DFT results

GGA-PBEsol gives InGa3As2Sb2 (#8) a Hill shear modulus of 29.53 GPa, a VRH-averaged elastic modulus E of 75.13 GPa, a highest zone-center phonon frequency of the computed cell of 233.9 cm^-1, a Voigt-Reuss-Hill Poisson ratio ν_VRH of 0.272, an empirical Vickers hardness estimate of 4.459 GPa and a polycrystalline longitudinal elastic wave velocity vl of 4.131 km s⁻¹.
PET-OMat-S (machine-learned potential) gives Co2Zn2Ga (P4/mbm) a Hill shear modulus of 55.13 GPa, a VRH-averaged elastic modulus E of 144.5 GPa, a C11 of 201.5 GPa, a C12 of 126.2 GPa, a C13 of 85.51 GPa and a C33 of 165.7 GPa.
MACE-MPA-0+D3(BJ) (machine-learned potential) gives half-Heusler ZrPdGe a Hill shear modulus of 42.36 GPa, a VRH-averaged elastic modulus E of 116.1 GPa, a C11 of 184.4 GPa, a C12 of 130.6 GPa, a C44 of 57.45 GPa and a Voigt-Reuss-Hill Poisson ratio ν_VRH of 0.370.
r²SCAN gives CaPbS2 (P4/mmm) a Hill shear modulus of 34.63 GPa, a VRH-averaged elastic modulus E of 86.82 GPa, a C11 of 104.1 GPa, a C12 of 50.58 GPa, a C13 of 20.56 GPa and a C33 of 137.2 GPa.
GGA-PBEsol gives GeSi8C (#8) a Hill shear modulus of 67.04 GPa, a VRH-averaged elastic modulus E of 164.7 GPa, a Voigt-Reuss-Hill Poisson ratio ν_VRH of 0.228 and an empirical Vickers hardness estimate of 10.12 GPa.
PET-OMAD-S (machine-learned potential) predicts that BaCa4Te5 (C2/m) has a Hill shear modulus of 21.92 GPa, a VRH-averaged elastic modulus E of 54.33 GPa, a Voigt-Reuss-Hill Poisson ratio ν_VRH of 0.239, a polycrystalline longitudinal elastic wave velocity vl of 3.698 km s⁻¹, a shear sound speed (polycrystalline) of 2.165 km s⁻¹ and a Debye characteristic temperature from elastic data of 222.3 K.
GGA-PBEsol predicts that RbKCu2H4 (#216) (remark: doubtful: the cell's symmetry or starting geometry may have kept it from a lower structure) has a Hill shear modulus of 23.45 GPa and a VRH-averaged elastic modulus E of 59.23 GPa.
SevenNet-l3i5 (machine-learned potential) gives Cd4TeSe2S (#8) a Hill shear modulus of 12.97 GPa, a VRH-averaged elastic modulus E of 35.40 GPa, a highest zone-center phonon frequency of the computed cell of 235.8 cm^-1, an excess enthalpy over a mechanical mixture of Pmc21 Cd2SeS and Pmc21 Cd2TeSe of 11.01 meV/atom, a Voigt-Reuss-Hill Poisson ratio ν_VRH of 0.365 and a polycrystalline longitudinal elastic wave velocity vl of 3.410 km s⁻¹.
r²SCAN gives Gd2S3-type Sc2O3 (Pnma) a Hill shear modulus of 81.54 GPa, a VRH-averaged elastic modulus E of 212.7 GPa, a Voigt-Reuss-Hill Poisson ratio ν_VRH of 0.304, a polycrystalline longitudinal elastic wave velocity vl of 8.086 km s⁻¹, a shear sound speed (polycrystalline) of 4.287 km s⁻¹ and a Debye characteristic temperature from elastic data of 655.1 K. In the lab, Sc2O3 (Ia-3) shows a Young's modulus of 229 GPa (powder, sonic resonance), a Poisson's ratio of 0.288 (polycrystal, 99.8% dense, ultrasonic pulse-echo), a longitudinal speed of sound of 8.8 km/s (at room temperature, by ultrasonic pulse-echo, on a polycrystal) and a transverse speed of sound of 4.801 km/s (polycrystal, 99.8% dense, ultrasonic pulse-echo). In the lab, Sc2O3 (cubic, Ia-3) shows a shear modulus of 90 GPa (293 K).
MACE-MPA-0 (machine-learned potential) predicts that L12 AgCu3 (Pm-3m) has a Hill shear modulus of 42.28 GPa, a VRH-averaged elastic modulus E of 113.2 GPa, a C11 of 146.6 GPa, a C12 of 102.9 GPa, a C44 of 65.66 GPa and a Voigt-Reuss-Hill Poisson ratio ν_VRH of 0.339.
MACE-MPA-0 (machine-learned potential) predicts that Fe2Hf3Si4 (#12) has a Hill shear modulus of 94.56 GPa, a VRH-averaged elastic modulus E of 237.5 GPa, a Voigt-Reuss-Hill Poisson ratio ν_VRH of 0.256, a polycrystalline longitudinal elastic wave velocity vl of 5.541 km s⁻¹, a shear sound speed (polycrystalline) of 3.174 km s⁻¹ and a Debye characteristic temperature from elastic data of 426.4 K.
GGA-PBEsol predicts that In4AlAs3Sb2 (#8) has a Hill shear modulus of 25.43 GPa, a VRH-averaged elastic modulus E of 65.55 GPa, a Voigt-Reuss-Hill Poisson ratio ν_VRH of 0.289, an empirical Vickers hardness estimate of 3.840 GPa, a polycrystalline longitudinal elastic wave velocity vl of 3.986 km s⁻¹ and a shear sound speed (polycrystalline) of 2.172 km s⁻¹.
GGA-PBEsol gives Cs2ScCoBr6 (P-3m1) a Hill shear modulus of 8.96 GPa, a VRH-averaged elastic modulus E of 22.87 GPa, a C11 of 27.47 GPa, a C12 of 9.87 GPa, a C13 of 9.29 GPa and a C33 of 44.95 GPa.
HSE gives La2RhPt3Si4 (#115) a Hill shear modulus of 74.97 GPa, a VRH-averaged elastic modulus E of 194.3 GPa, a C11 of 259.3 GPa, a C12 of 93.82 GPa, a C13 of 122.2 GPa and a C33 of 234.8 GPa.
PET-OMAD-S (machine-learned potential) gives InAlTe3 (#9) a Hill shear modulus of 15.08 GPa, a VRH-averaged elastic modulus E of 36.83 GPa, a Voigt-Reuss-Hill Poisson ratio ν_VRH of 0.221, a polycrystalline longitudinal elastic wave velocity vl of 2.821 km s⁻¹, a shear sound speed (polycrystalline) of 1.688 km s⁻¹ and a Debye characteristic temperature from elastic data of 173.5 K.
GGA-PBEsol gives Pb3CdTe4 (#65) a Hill shear modulus of 21.67 GPa, a VRH-averaged elastic modulus E of 56.40 GPa, a Voigt-Reuss-Hill Poisson ratio ν_VRH of 0.301, a polycrystalline longitudinal elastic wave velocity vl of 3.050 km s⁻¹, a shear sound speed (polycrystalline) of 1.627 km s⁻¹ and a Debye characteristic temperature from elastic data of 171.3 K.
EAM (force field) predicts that Fe5NiAl6 (Cmmm) has a Hill shear modulus of 37.27 GPa, a VRH-averaged elastic modulus E of 96.29 GPa, a Voigt-Reuss-Hill Poisson ratio ν_VRH of 0.292, a polycrystalline longitudinal elastic wave velocity vl of 4.959 km s⁻¹, a shear sound speed (polycrystalline) of 2.689 km s⁻¹ and a Debye characteristic temperature from elastic data of 375.9 K.
SevenNet-l3i5 (machine-learned potential) predicts that Sc4FeTe (#15) has a Hill shear modulus of 20.98 GPa, a VRH-averaged elastic modulus E of 56.62 GPa, a Voigt-Reuss-Hill Poisson ratio ν_VRH of 0.349, a polycrystalline longitudinal elastic wave velocity vl of 4.406 km s⁻¹, a shear sound speed (polycrystalline) of 2.120 km s⁻¹ and a Debye characteristic temperature from elastic data of 255.1 K.
PET-MAD-S 1.6 (machine-learned potential) gives Ti3Ir3Si2Ge (P-6) a Hill shear modulus of 92.29 GPa, a VRH-averaged elastic modulus E of 236.8 GPa, a highest zone-center phonon frequency of the computed cell of 397.3 cm^-1, a Voigt-Reuss-Hill Poisson ratio ν_VRH of 0.283, a polycrystalline longitudinal elastic wave velocity vl of 5.330 km s⁻¹ and a shear sound speed (polycrystalline) of 2.933 km s⁻¹.
MACE-MPA-0 (machine-learned potential) predicts that La2Ni4Sb2CN (#12) has a Hill shear modulus of 39.74 GPa, a VRH-averaged elastic modulus E of 104.7 GPa, a highest zone-center phonon frequency of the computed cell of 701.7 cm^-1, an excess enthalpy over a mechanical mixture of Cmcm LaNi2SbN and Cmcm LaNi2SbC of -5.930 meV/atom, a Voigt-Reuss-Hill Poisson ratio ν_VRH of 0.318 and a polycrystalline longitudinal elastic wave velocity vl of 4.371 km s⁻¹.
PET-OMat-S (machine-learned potential) predicts that W4B3 (#12) has a Hill shear modulus of 140.9 GPa, a VRH-averaged elastic modulus E of 367.9 GPa, a Voigt-Reuss-Hill Poisson ratio ν_VRH of 0.305, a polycrystalline longitudinal elastic wave velocity vl of 5.677 km s⁻¹, a shear sound speed (polycrystalline) of 3.005 km s⁻¹ and a Debye characteristic temperature from elastic data of 440.8 K.
SevenNet-l3i5 (machine-learned potential) predicts that Co2InSn2Pb (#65) has a Hill shear modulus of 20.35 GPa, a VRH-averaged elastic modulus E of 56.63 GPa, a highest zone-center phonon frequency of the computed cell of 189.4 cm^-1, an excess enthalpy over a mechanical mixture of P4/mbm CoInSn and P4/mbm CoSnPb of 19.75 meV/atom, a Voigt-Reuss-Hill Poisson ratio ν_VRH of 0.392 and a polycrystalline longitudinal elastic wave velocity vl of 3.446 km s⁻¹.
PET-OMat-S (machine-learned potential) gives MgLi2SiSe3S (#8) a Hill shear modulus of 17.42 GPa, a VRH-averaged elastic modulus E of 45.25 GPa, a highest zone-center phonon frequency of the computed cell of 471.8 cm^-1, an excess enthalpy over a mechanical mixture of I-42m MgLi2SiS4 and I-42m MgLi2SiSe4 of 2.987 meV/atom, a Voigt-Reuss-Hill Poisson ratio ν_VRH of 0.299 and a polycrystalline longitudinal elastic wave velocity vl of 4.476 km s⁻¹.
SevenNet-0 (machine-learned potential) predicts that MgHfO3 (#148) has a Hill shear modulus of 68.42 GPa, a VRH-averaged elastic modulus E of 177.5 GPa, a C11 of 263.3 GPa, a C12 of 121.1 GPa, a C13 of 87.06 GPa and a C33 of 211.6 GPa.